Computed values

formula & symmetry & system & measured & functional & result \\
\hline
Ba3AlO4F & I4/mcm & - & - & HSE06+BSE & electron–hole binding energy of the lowest direct excitonic state 0.647 eV; index of refraction at 589 nm (excitons included) 1.966 \\
ScGaTa2O8 & Cm & - & - & HSE06 & computed minimum direct energy gap 5.992 eV \\
Al$_{3}$InLa$_{4}$O$_{12}$ & P$\bar{1}$ & - & - & r²SCAN & formation energy from the elements -3.4 eV per atom \\
AuW$_{3}$ & Pm$\bar{3}$n & [111] axis strained uniaxially by +1.6% & - & PBEsol & energy difference ΔE with respect to the unstrained lattice 1.454 meV atom⁻¹; applied uniaxial stress (σ > 0 for tension) 2.153 GPa \\
CoFe$_{8}$MnPd$_{2}$ & I4mm & - & - & MACE-MPA-0 (machine-learned potential) & Hill-averaged shear modulus G$_{H}$ 64.73 GPa; E$_{VRH}$ 169.5 GPa; elastic constant C$_{11}$ 260.3 GPa; elastic constant C$_{12}$ 52.46 GPa; elastic constant C$_{13}$ 131.0 GPa; elastic constant C$_{33}$ 183.4 GPa \\
SrTaNO2 & Ima2 & -3% biaxial strain in the (001) plane & unstrained SrTaNO2 (alloy, I4/mcm): band gap = 2.16 eV (diffuse reflectance) & GW (G0W0 from PBEsol) & computed E$_{gap}$ 1.8 eV \\
FO$_{4}$PW & C2/c & +2% biaxial strain parallel to (001), zero out-of-plane strain & - & PET-OMat-S (machine-learned potential) & energy difference ΔE with respect to the unstrained lattice 6.092 meV atom⁻¹; mean in-plane stress σ$_{∥}$ (positive = tensile) 3.481 GPa \\
ErRbS$_{2}$ & R$\bar{3}$m & [1$\bar{1}$00] axis strained uniaxially by +2% & unstrained ErRbS2 (R-3m): volume = 26.67 Å³/atom (293 K, diffraction) & SevenNet-0 (machine-learned potential) & volume per atom 28 Å³ per atom \\
CoMoSi & P4/nmm & - & - & r2SCAN-L & volume per atom 13 Å³ per atom \\
AsGa$_{2}$P & R$\bar{3}$m & - & - & PET-OMat-S+D3(BJ) (machine-learned potential) & elastic constant C$_{44}$ 34.18 GPa; Poisson's ratio (Hill) 0.251; empirically estimated Vickers hardness 6.047 GPa; isotropic aggregate V$_{P}$ 5.081 km s⁻¹; polycrystalline transverse sound velocity 2.930 km s⁻¹; θ$_{D}$ from the mean sound velocity 346.5 K \\
Al$_{6}$Co$_{4}$NiRh & Imm2 & [001] axis strained uniaxially by +1% & - & HSE06 & electronic DOS in a window of about ±0.4 eV centered on the Fermi energy 0.274 states/eV per atom; near-E$_{F}$ spin polarization 8.30 %; maximum spin magnetic moment on a single atom 1.256 μB \\
FeSi$_{2}$Ta$_{2}$ & P4/mbm & - & - & r²SCAN & formation energy from the elements -0.4 eV per atom \\